First-principles data

At the MS-B86bl level, a (100)-oriented TiPtSi2 surface in Pmn21, orthorhombic (t_film = 10.0 Å) shows a vacuum work function of 4.2 eV.
At the MS-B86bl level, a (001)-oriented FePt2 surface in I4/mmm, tetragonal (t_film = 17.0 Å) shows a vacuum work function of 5.1 eV.
According to r2SCAN+SOC, a (100)-oriented Ru3Rh surface in Imm2, orthorhombic (t_film = 5.4 Å) has a vacuum work function of 4.6 eV.
According to HSE03, the (110) surface of Zr8N2O3 in C2/m (5.5 Å film) has a vacuum work function of 3.2 eV.
At the HSE12s level, a (100)-oriented Ti2BN surface in Cmcm, orthorhombic (t_film = 7.8 Å) shows a vacuum work function of 3.7 eV.
At the DFT-PBEsol level, a (100)-oriented Ta8V surface in I4/mmm, tetragonal (t_film = 9.7 Å) shows a vacuum work function of 3.9 eV.
Experimentally, MoO2 (monoclinic distorted rutile, P21/c) has a work function of 5.15 eV (VLEED). At the vdW-DF2 level, a (101)-oriented tetragonal MoO2 surface (t_film = 10.4 Å) (remark: doubtful) shows a vacuum work function of 4.7 eV.
According to DFT-HSE06, a (100)-oriented Lu2Au2In surface in P4/mbm, tetragonal (t_film = 11.6 Å) has a vacuum work function of 3.6 eV.
At the TASK level, a (100)-oriented SrPdSb surface in I41md, tetragonal (t_film = 9.0 Å) shows a vacuum work function of 3.1 eV.
According to PBEsol+D3, the (001) surface of SnGe2 in I41/amd (18.0 Å film, hydrogen-capped) has a vacuum work function of 4.3 eV.
According to DFT-HSE06, a (101)-oriented Ta4IrCo surface in P4/mcc, tetragonal (t_film = 7.8 Å) has a vacuum work function of 4.4 eV.
At the DFT (LDA) level, a (111)-oriented Cu3Au-type PtNi3 surface (t_film = 4.2 Å) shows a vacuum work function of 5.6 eV.
At the DFT-HSE06 level, a (100)-oriented CaRhCoP2 surface in I-4m2, tetragonal (t_film = 3.9 Å) (remark: doubtful) shows a vacuum work function of 3.9 eV.
At the vdW-DF-C09 level, a (100)-oriented CoPt2Cu surface in I4/mmm, tetragonal (t_film = 7.6 Å) shows a vacuum work function of 5.1 eV.
At the SCAN+rVV10 level, a (100) film of TaWMo (about 13 Å thick, with Nb for the outermost Mo) shows a vacuum work function of 4.2 eV.
At the DFT-PBEsol level, a (110)-oriented CaAg2In surface in Fm-3m, cubic (t_film = 9.8 Å) (remark: doubtful) shows a vacuum work function of 3.2 eV.